DFT results

[PBEsol] Si: silicon with 1 C and 2 H added, structure 332b19: energy relative to the starting structure = -0.25 eV
[r²SCAN] trigonal Nb₂LiCS₂ (P3̄m1, No. 164): average volume per atom = 14.4 Å3/atom
[RPBE] orthorhombic GaIrMg(100) slab (Pnma, No. 62): H adsorption energy (RPBE) = -0.49 eV, OH adsorption energy (RPBE) = -0.92 eV, RPBE adsorption energy difference ΔE_H − ΔE_OH = 0.43 eV
[DD-RSH-CAM with spin-orbit coupling] monoclinic InBi₂S₄Cl (C2/m, No. 12): calculated band gap = 2.15 eV
[r²SCAN] tetragonal SnPt₅P(001) slab (P4/mmm, No. 123), another termination: E_surf = 1.31 J/m^2
[r2SCAN+D4] cubic yttrium fluorosulfide (P2₁3, No. 198): average volume per atom = 18.7 Å3/atom; vs lab value: YSF (P63/mmc): volume = 19.75 Å³/atom (diffraction)
[r²SCAN] monoclinic MgWO₄·H₂O (C2/c, No. 15): net spin moment = 0.00 Bohr magnetons per atom
[HSE06] Ga2S3 (Cmc21): calculated band gap = 2.66 eV; vs lab value: Ga2S3 (Cc): band gap = 3.2 eV
[r²SCAN] BaLu2O4 (Fd-3m): net spin moment = 0.00 Bohr magnetons per atom
[r2SCAN+rVV10] rhombohedral CsGeCl3 (R3m): enthalpy of formation = -1.60 eV per atom
[r²SCAN] NaLiMoO4 (P4122): average volume per atom = 12.0 Å3/atom
[PBEsol] Ca/GaAs(110) interface with an interlayer of 3 atomic layers of Si: log₁₀ D(E_midgap) = 13.42 per eV and cm², W_sep = 2.69 J/m^2
[an optimally tuned hybrid with spin-orbit coupling] Mg3ZnO4 (Cmmm): calculated band gap = 6.68 eV
[optB86b-vdW] monoclinic Zr₃ICl₂ (C2/m, No. 12): E_exfol = 18.3 meV/Å^2
[PBEsol] monoclinic PtPdSi (C2/m, No. 12): density = 12.02 g/cc, density of states at the Fermi level = 0.31 per eV per atom
[r²SCAN] Mn3Fe6Ga3Ge2 (Pmm2): density = 7.89 g/cc, energy above the lowest-energy combination of other phases = 38 meV per atom, atomisation energy per atom = 3.97 eV per atom, density of states at the Fermi level = 0.43 per eV per atom
[a learned potential, which relaxed it where DFT didn't] Hf4Mo3Al (I4/mcm): equilibrium volume predicted by a machine-learned interatomic potential = 19.28 Å3/atom, ΔEf (MLIP-only relaxation) = 0.079 eV per atom, MLIP E_hull (MLIP-relaxed structure) = 284 meV per atom
[r2SCAN+rVV10] orthorhombic CoLiN (Pmma, No. 51): enthalpy of formation = -0.19 eV per atom
[HSE06] tetragonal Ti₃PbO₈ (P4̄2₁m, No. 113): calculated band gap = 2.79 eV
[r²SCAN] WSe2: monolayer WSe2 with 2 Nb added, and 1 Se and 2 W removed, structure 21531b: energy relative to the starting structure = -0.48 eV
[r2SCAN+rVV10] orthorhombic InPdCl₇ (C222, No. 21): net spin moment = 0.00 Bohr magnetons per atom
[HSE (33% exact exchange) defect energies in mass action] crystal of SnSe grown at anion share 1 and a temperature of 490 °C, with sodium doping of 10^20.15 per cm³: log₁₀ of the free-hole density nh in cm⁻³ = 20.15, log₁₀(solubility/cm⁻³) = 19.58, supersaturation of the dopant = 0.204 eV
[r²SCAN] tetragonal NiNp₂B₂N₂ (P4̄m2, No. 115): density = 10.57 g/cc, energy above the lowest-energy combination of other phases = 228 meV per atom, atomisation energy per atom = 5.93 eV per atom, density of states at the Fermi level = 0.34 per eV per atom
[diode avalanche simulation with ionisation coefficients from HSE06-matched PBE bands and PBE phonons] 1e15 cm⁻³ doped Al₃InAsP₃ of thickness 1.5 µm: VBR = 91.2 V